Zn$_{4}$Bi$_{3}$Sb (space group P$\bar{6}$m2, #187) | DFT-PBE | cell volume per atom 25.2 Å³/atom
AgAu$_{3}$O$_{2}$ (space group R$\bar{3}$m, #166), (0001) biaxial strain, ε = -0.75% | DFT-PBEsol | cell volume per atom 17.2 Å³/atom
Sc$_{2}$AsPO$_{8}$ (space group I$\bar{4}$m2, #119), (001) biaxial strain, ε = -1.5% | DFT-PBEsol | cell volume per atom 10.8 Å³/atom
β-In$_{2}$Se$_{3}$ | PBE+D3(BJ) | cell volume per atom 24.9 Å³/atom; vs lab value: volume 27.85 Å³/atom (diffraction)
ZrV$_{4}$N$_{5}$ (space group Immm, #71), uniaxial strain ∥ [100]: +1.2% | DFT-PBEsol | cell volume per atom 9.3 Å³/atom
La$_{3}$FeAl$_{2}$O$_{9}$ (space group P4/mmm, #123) | DFT-PBE | cell volume per atom 11.2 Å³/atom
TaNbCo$_{3}$Cu$_{3}$ (space group P$\bar{6}$m2, #187) | MACE-MPA-0 (machine-learned potential) | cell volume per atom 12.6 Å³/atom
Pb$_{2}$HfZrO$_{6}$ (space group P4/mmm, #123) | DFT-PBE | cell volume per atom 14.5 Å³/atom